WMoS4 (P-6m2) by HSE06 → theoretical band gap Eg 1.48 eV; vs experiment: WMoS4 (alloy, P63/mmc): band gap = 1.4 eV (photoluminescence at ambient conditions)
IrPdSi2 (Pmn21, orthorhombic), -3% (001) biaxial strain by PBE → theoretical band gap Eg 0.00 eV
MgCdZnO3 (Cm, monoclinic), +1.5% (001) biaxial strain by LDA → theoretical band gap Eg 0.67 eV
CdHgIn2Al2O8 (Pm, monoclinic), -0.8% (001) biaxial strain by PBE → theoretical band gap Eg 0.55 eV
Ga3AlB2N6 (Cm, monoclinic) by HSE06@PBE → theoretical band gap Eg 4.22 eV
L12 LaPb3, -2% (001) biaxial strain by r2SCAN → theoretical band gap Eg 0.00 eV; vs experiment: unstrained LaPb3 (Pm-3m): band gap = 0 eV (a metal, no gap)
YScInN3 (I4mm, tetragonal), -3% (100) biaxial strain by HSE06 → theoretical band gap Eg 1.55 eV
CuPt2O3 (I4/mmm, tetragonal), lattice parameters set to CuNi2O3 values by PBE → theoretical band gap Eg 0.00 eV
RbLaS2 (R-3m, rhombohedral), biaxially strained by +2% in the (0001) plane, cell otherwise fixed by HSE06@PBE → theoretical band gap Eg 3.64 eV; vs experiment: RbLaS2 (R-3m): band gap = 3.84 eV (doped, band edge in photoluminescence excitation)
Ba4As3 (I-43d), -4.5% uniaxial strain along [001] by r2SCAN → theoretical band gap Eg 0.00 eV
calcite-type GaBO3 by PBE → theoretical band gap Eg 3.77 eV
La2NiZnS6 (R-3, rhombohedral), at 1 GPa by BLYP → theoretical band gap Eg 0.00 eV
o-ZrRuP, uniaxial strain ∥ [001]: +1%, transverse dimensions constant by PBE → theoretical band gap Eg 0.00 eV; vs experiment: unstrained ZrRuP (C37, Pnma): band gap = 0 eV (a metal, no gap)
cubic perovskite PbZrO3 by HSE06 → theoretical band gap Eg 3.50 eV
ScCu3Se3 (R-3, rhombohedral) by PBEsol → theoretical band gap Eg 0.75 eV
GaBP2 (P3m1, trigonal), -0.5% (0001) biaxial strain by PBEsol → theoretical band gap Eg 0.19 eV